At the WC level, cuprite (Cu2O) (-1% biaxial strain in the (001) plane) shows an average electron effective mass of 0.94 m_0. As measured, unstrained Cu2O (cuprite, Pn-3m) has an electron mass of 0.98 m_e (cyclotron resonance).